TiFeCoSi in F4̄3m, no. 216, +1.5% (001) biaxial strain, out-of-plane dimension fixed by DFT (PBEsol) → density of states within about 0.2 eV of the Fermi energy 0.502 states/eV per atom, average Fermi velocity 2.179 10⁵ m/s, spin polarization P close to the Fermi level 96.54 %, largest local magnetic moment (spin contribution) 0.600 μ_B, strain energy Es 7.967 meV atom⁻¹, average in-plane stress (tensile positive) 7.213 GPa
TiVMo2O6 in R3 by DFT-LDA (remark: doubtful) → density of states within about 0.2 eV of the Fermi energy 0.614 states/eV per atom, spin polarization P close to the Fermi level -31.96 %, largest local magnetic moment (spin contribution) 1.019 μ_B
Mg2La2Li2Si3Ge in C2 by DFT (PBEsol) → density of states within about 0.2 eV of the Fermi energy 0.497 states/eV per atom, GH 39.12 GPa, VRH Young's modulus 97.11 GPa, polycrystalline Poisson's ratio ν (Hill average) 0.241, longitudinal sound velocity vl (polycrystalline) 5.312 km s⁻¹, polycrystalline transverse sound velocity 3.103 km s⁻¹
CaLa₂Ga₃ in P4/mmm, no. 123, +2.4% uniaxial strain parallel to [001] by sX-LDA → density of states within about 0.2 eV of the Fermi energy 0.703 states/eV per atom
HfTiC₂ in Pmmn, no. 59, keeping the HfZrC₂ lattice by DFT-LDA → density of states within about 0.2 eV of the Fermi energy 0.164 states/eV per atom
WCoIr in Imm2 by optB88-vdW → density of states within about 0.2 eV of the Fermi energy 1.101 states/eV per atom, average Fermi velocity 3.114 10⁵ m/s, spin polarization P close to the Fermi level -28.36 %, largest local magnetic moment (spin contribution) 0.805 μ_B
PdSiTe in F-43m, on the lattice of PdGeTe by PBEsol+SOC → density of states within about 0.2 eV of the Fermi energy 0.233 states/eV per atom, average Fermi velocity 4.953 10⁵ m/s
AlSb in P6₃/mmc, no. 194 by LAK → density of states within about 0.2 eV of the Fermi energy 0.328 states/eV per atom, average Fermi velocity 8.762 10⁵ m/s
W2AlC in P63/mmc, -2.25% biaxial strain in the (10-10) plane by HSE06 hybrid DFT → density of states within about 0.2 eV of the Fermi energy 0.389 states/eV per atom, strain energy Es 19.16 meV atom⁻¹, average in-plane stress (tensile positive) -10.99 GPa
ErInCu₄ in F4̄3m, no. 216, keeping the ErAuCu₄ lattice by LDA+U → density of states within about 0.2 eV of the Fermi energy 0.096 states/eV per atom, spin polarization P close to the Fermi level -2.54 %, largest local magnetic moment (spin contribution) 2.944 μ_B
Ti3Fe2Zn in P4/mmm, at 7.5 GPa by r2SCAN meta-GGA → density of states within about 0.2 eV of the Fermi energy 0.327 states/eV per atom
TiTaMo2 in F-43m by BEEF-vdW → density of states within about 0.2 eV of the Fermi energy 1.158 states/eV per atom, average Fermi velocity 4.994 10⁵ m/s, GH 64.93 GPa, VRH Young's modulus 175.8 GPa, elastic constant C11 303.6 GPa, elastic constant C12 148.0 GPa
BaSrCd₄In₂Ga₂ in Amm2, no. 38 by DFT-LDA → density of states within about 0.2 eV of the Fermi energy 0.390 states/eV per atom
ZrAgPdAu in Pmmm by DFT (PBEsol) → density of states within about 0.2 eV of the Fermi energy 0.739 states/eV per atom, average Fermi velocity 4.247 10⁵ m/s, GH 24.20 GPa, VRH Young's modulus 68.87 GPa, polycrystalline Poisson's ratio ν (Hill average) 0.423, longitudinal sound velocity vl (polycrystalline) 3.891 km s⁻¹
Si₃C in R3̄m, no. 166 by BEEF-vdW → density of states within about 0.2 eV of the Fermi energy 0.127 states/eV per atom
VPt₂Ga in Fm3̄m, no. 225 by DFT-LDA → density of states within about 0.2 eV of the Fermi energy 1.197 states/eV per atom, average Fermi velocity 2.556 10⁵ m/s, spin polarization P close to the Fermi level 41.60 %, largest local magnetic moment (spin contribution) 1.217 μ_B
CaLaIrCu in Amm2, no. 38 by DFT (PBEsol) → density of states within about 0.2 eV of the Fermi energy 0.565 states/eV per atom, average Fermi velocity 4.019 10⁵ m/s, GH 29.07 GPa, VRH Young's modulus 76.15 GPa, polycrystalline Poisson's ratio ν (Hill average) 0.310, longitudinal sound velocity vl (polycrystalline) 3.641 km s⁻¹
L12 TiPd₃ in Pm3̄m, no. 221 by r2SCAN meta-GGA → density of states within about 0.2 eV of the Fermi energy 0.511 states/eV per atom, average Fermi velocity 2.264 10⁵ m/s
Y₄Se₃S in Pm3̄m, no. 221 by PBEsol+SOC (remark: doubtful: the k-mesh, or the interpolation on it, may be too coarse) → density of states within about 0.2 eV of the Fermi energy 0.465 states/eV per atom
antiperovskite Sc3InN in Pm-3m, -2.4% uniaxial strain along [110] by DFT-LDA → density of states within about 0.2 eV of the Fermi energy 0.466 states/eV per atom
Ru4Al3Si in Pmmm by SCAN+rVV10 → density of states within about 0.2 eV of the Fermi energy 0.624 states/eV per atom
Zr₄AuGaN₂ in P6̄m2, no. 187 by DFT (PBEsol) → density of states within about 0.2 eV of the Fermi energy 0.499 states/eV per atom, GH 73.49 GPa, VRH Young's modulus 191.9 GPa, elastic constant C11 263.0 GPa, elastic constant C12 109.2 GPa, elastic constant C13 114.1 GPa
PbSi₂CGe₂ in Imm2, no. 44 by HSE06 hybrid DFT → density of states within about 0.2 eV of the Fermi energy 0.230 states/eV per atom
Nb3RuMo4 in P4/mmm by HSE06 hybrid DFT → density of states within about 0.2 eV of the Fermi energy 0.664 states/eV per atom, GH 78.72 GPa, VRH Young's modulus 213.8 GPa, elastic constant C11 382.6 GPa, elastic constant C12 205.1 GPa, elastic constant C13 167.6 GPa
HfTiBS in P6₃mc, no. 186 by HSEsol+SOC → density of states within about 0.2 eV of the Fermi energy 0.352 states/eV per atom
W2TiSi2C5 in R3m, +3% uniaxial strain along [0001], other dimensions held by MS1 → density of states within about 0.2 eV of the Fermi energy 0.333 states/eV per atom
V₂MoCr in Fm3̄m, no. 225 by DFT-LDA → density of states within about 0.2 eV of the Fermi energy 0.817 states/eV per atom, average Fermi velocity 5.284 10⁵ m/s
Ta₄CN₃ in Cmm2, no. 35 by HSE06 hybrid DFT → density of states within about 0.2 eV of the Fermi energy 0.367 states/eV per atom
CuMnAs in P4/nmm, no. 129, (001)-plane biaxial strain: -3% by WC (remark: not the ground state) → density of states within about 0.2 eV of the Fermi energy 0.667 states/eV per atom, spin polarization P close to the Fermi level -16.89 %, largest local magnetic moment (spin contribution) 2.315 μ_B [measured: CuMnAs (tetragonal Cu2Sb type, P4/nmm): ordered moment = 3.6 μB (film, for Mn, 300 K, neutron diffraction)]
HfW₂S₂Se₄ in P3m1, no. 156 by r2SCAN meta-GGA → density of states within about 0.2 eV of the Fermi energy 0.286 states/eV per atom
BaCdGa in P6₃/mmc, no. 194, keeping the BaCdSn lattice by PBEsol+SOC → density of states within about 0.2 eV of the Fermi energy 1.194 states/eV per atom
GaSb in Fm3̄m, no. 225 by vdW-DF-C09 → density of states within about 0.2 eV of the Fermi energy 0.576 states/eV per atom, average Fermi velocity 11.50 10⁵ m/s, total energy per atom referenced to the zinc-blende (B3) structure 140.1 meV atom⁻¹